{"formula": "monoclinic Mg1 O7 Zn6", "sg": "Cm, monoclinic", "xc": "SevenNet-0 (machine-learned potential)", "formation energy [eV/atom]": -1.64}
{"formula": "orthorhombic Ge1 O8 Sn2 Zr1", "sg": "Cmm2, orthorhombic", "xc": "DFT-r2SCAN", "formation energy [eV/atom]": -2.30}
{"formula": "trigonal Ge1 Pt1", "sg": "P-3m1, trigonal", "xc": "DFT-PBEsol", "formation energy [eV/atom]": -0.11, "expt.": "Ge1 Pt1 (Pnma): formation enthalpy -90.79 kJ/mol (direct synthesis calorimetry)"}
{"formula": "trigonal Al1 C1 Ta1 Zr1", "sg": "P3m1, trigonal", "xc": "MACE-MPA-0 (machine-learned potential)", "formation energy [eV/atom]": -0.61}
{"formula": "hexagonal C1 In1 Mg1 Ta1", "sg": "P-6m2, hexagonal", "xc": "SevenNet-l3i5 (machine-learned potential)", "formation energy [eV/atom]": -0.18}
{"formula": "trigonal As1 B3 P1 Sb1", "sg": "P3m1, trigonal", "xc": "DFT (LDA)", "formation energy [eV/atom]": 0.06}
{"formula": "SiTi", "sg": "I-4m2", "xc": "DFT-PBE", "formation energy [eV/atom]": -0.29, "expt.": "SiTi (Pnma): formation enthalpy -159 kJ/mol, or -0.824 eV/atom"}
{"formula": "cubic ordered LuSe0.75S0.25", "sg": "Pm-3m, cubic", "xc": "PET-OMat-S (machine-learned potential)", "formation energy [eV/atom]": -1.63}
{"formula": "tetragonal Co1 Pt1 Sn4", "sg": "P4/mmm, tetragonal", "xc": "r²SCAN+rVV10", "remark": "doubtful: it includes the strain energy of another functional's geometry", "formation energy [eV/atom]": -0.26}
{"formula": "Mo4GaS8", "sg": "F-43m", "xc": "MACE-MPA-0 (machine-learned potential)", "formation energy [eV/atom]": -0.78}
{"formula": "rhombohedral In1 N4 Sc2 Y1", "sg": "R-3m, rhombohedral", "xc": "optB88-vdW", "remark": "doubtful: it includes the strain energy of another functional's geometry", "formation energy [eV/atom]": -1.56}
{"formula": "trigonal ordered Sn0.25Ge0.25Si0.5O2", "sg": "P321, trigonal", "case": "P321 order with 0% unlike pairs", "xc": "PBEsol+D3", "remark": "doubtful: it includes the strain energy of another functional's geometry", "formation energy [eV/atom]": -1.95}
{"formula": "rhombohedral Ca1 O8 V4", "sg": "R-3m, rhombohedral", "xc": "DFT-PBEsol", "formation energy [eV/atom]": -2.53}
{"formula": "CdSnO2", "sg": "P4mm", "xc": "DFT (LDA)", "remark": "doubtful: it includes the strain energy of another functional's geometry", "formation energy [eV/atom]": -1.17}
{"formula": "monoclinic Bi3 Sb1 Se1 Te5", "sg": "Cm, monoclinic", "xc": "SCAN", "remark": "doubtful: it includes the strain energy of another functional's geometry", "formation energy [eV/atom]": -0.15}
{"formula": "Co3Ni2Ge2Si3", "sg": "Cmmm", "xc": "r²SCAN+rVV10", "remark": "doubtful: it includes the strain energy of another functional's geometry", "formation energy [eV/atom]": -0.23}
{"formula": "orthorhombic La1 N1 O2 Zr1", "sg": "I2_12_12_1, orthorhombic", "xc": "SevenNet-l3i5 (machine-learned potential)", "formation energy [eV/atom]": -2.74}
{"formula": "rhombohedral Al2 Se2 Te1", "sg": "R-3m, rhombohedral", "xc": "PBE+D3(BJ)", "formation energy [eV/atom]": -0.63}
{"formula": "monoclinic Co5 Pd2", "sg": "C2/m, monoclinic", "xc": "MACE-MPA-0 (machine-learned potential)", "formation energy [eV/atom]": 0.05}
{"formula": "orthorhombic ordered In0.5Al0.5As0.25Sb0.75", "sg": "Pmm2, orthorhombic", "xc": "DFT-r2SCAN", "formation energy [eV/atom]": -0.28}
{"formula": "monoclinic Co3 Pd1 Te4", "sg": "P2/m, monoclinic", "xc": "MACE-MPA-0 (machine-learned potential)", "formation energy [eV/atom]": -0.13}
{"formula": "L12 Ni3Al", "xc": "DFT (LDA)", "formation energy [eV/atom]": -0.47, "expt.": "formation enthalpy -150.8 kJ/mol, or -0.3907 eV/atom (α')"}
{"formula": "orthorhombic Hf1 Si4 W1", "sg": "Amm2, orthorhombic", "xc": "r²SCAN+rVV10", "remark": "doubtful: it includes the strain energy of another functional's geometry", "formation energy [eV/atom]": -0.18}
{"formula": "trigonal Mo1 Nb1 Se3 Te1", "sg": "P3m1, trigonal", "xc": "DFT-PBE", "remark": "doubtful: it includes the strain energy of another functional's geometry", "formation energy [eV/atom]": -0.61}
{"formula": "orthorhombic ordered Hf0.5Zr0.5SiSe4", "sg": "C222, orthorhombic", "xc": "DFT-PBE", "remark": "doubtful: it includes the strain energy of another functional's geometry", "formation energy [eV/atom]": -0.57}
{"formula": "monoclinic Hg1 Mo4 Pb1", "sg": "C2/m, monoclinic", "xc": "vdW-DF-C09", "formation energy [eV/atom]": 0.36}
{"formula": "tetragonal ordered Sn0.125Si0.375Ge0.5", "sg": "I-42m, tetragonal", "xc": "DFT-PBE", "formation energy [eV/atom]": 0.06}
{"formula": "trigonal Pt3 Se10 Ti2", "sg": "P-3m1, trigonal", "xc": "DFT (LDA)", "remark": "doubtful: it includes the strain energy of another functional's geometry", "formation energy [eV/atom]": -0.68}
{"formula": "orthorhombic B1 C2 P1", "sg": "Pmm2, orthorhombic", "xc": "DFT-PBE", "remark": "doubtful: it includes the strain energy of another functional's geometry", "formation energy [eV/atom]": 0.20}
{"formula": "RuCoNiGe6", "sg": "C2/m", "xc": "DFT-PBE", "formation energy [eV/atom]": -0.13}
{"formula": "monoclinic As3 Mo2", "sg": "C2/m, monoclinic", "xc": "DFT-PBEsol", "formation energy [eV/atom]": -0.32}
{"formula": "trigonal C3 Ge1 Si4", "sg": "P3m1, trigonal", "xc": "r²SCAN+rVV10", "remark": "doubtful: it includes the strain energy of another functional's geometry", "formation energy [eV/atom]": 0.03}